DFT results

| Crystal | Symmetry | System | Functional | Remark | Result | measured |
|---|---|---|---|---|---|---|
| orthorhombic Ba₂Cu₃P | Pmm2, No. 25 | on the lattice of Ba2Pd3P | DFT-LDA | - | near-Fermi-level density of states (DOS, window half-width ≈ 0.2 eV) 0.432 states/eV per atom | - |
| rhombohedral Ba₄N₂FI | R3̄m, No. 166 | - | PET-MAD-S 1.6 (machine-learned potential) | - | K0 42 GPa | - |
| cubic CaAgBi | F4̄3m, No. 216 | - | vdW-DF-cx | - | min. optical phonon freq. at Γ (imag. as negative) 116.8 1/cm | - |
| monoclinic Mg₂ZrTaN₄ | P2/m, No. 10 | - | vdW-DF-cx | - | near-Fermi-level density of states (DOS, window half-width ≈ 0.2 eV) 0.205 states/eV per atom | - |
| Ti3Co4Zn | R-3m | - | r2SCAN meta-GGA | - | near-Fermi-level density of states (DOS, window half-width ≈ 0.2 eV) 0.337 states/eV per atom; spin polarization near EF 87.73 %; maximum atom-resolved spin moment 1.136 Bohr magnetons | - |
| rhombohedral SrMgSe₂ | R3̄m, No. 166 | +1.5% biaxial strain in the (0001) plane | PET-OMat-S (machine-learned potential) | - | atomic volume 26.3 Å^3/atom | - |
| monoclinic MgSbSe₂I | C2/m, No. 12 | +1.6% uniaxial strain along [100] | DFT (PBEsol) | - | atomic volume 27.1 Å^3/atom | - |
| orthorhombic BaYAgTe₃ | Cmcm, No. 63 | - | DFT (PBEsol) | - | atomic volume 30.9 Å^3/atom | volume = 31.42 Å³/atom (diffraction) |
| monoclinic MgCrO₄ | P2₁/c, No. 14 | - | r²SCAN+rVV10 | - | atomic volume 23.9 Å^3/atom | MgCrO4 (Cmcm): volume = 11.78 Å³/atom (diffraction) |
| C16 Zr₂Ni | - | +0.75% uniaxial strain along [110] | EAM (force field) | - | strain energy 0.409 meV/atom; stress along the uniaxial loading direction (positive for tension) 0.978 GPa | - |
| trigonal CuAlS₂ | P3m1, No. 156 | - | DFT (PBEsol) | - | computed Eg (direct) 1.542 eV | CuAlS2 (I-42d): band gap = 3.5 eV (optical absorption and thermoreflectance) |
| rhombohedral IrPt₃Rh₄ | R3̄m, No. 166 | at 4.5 GPa | HSE06 hybrid DFT | without LO-TO splitting | ω_max(Γ) 248 1/cm | - |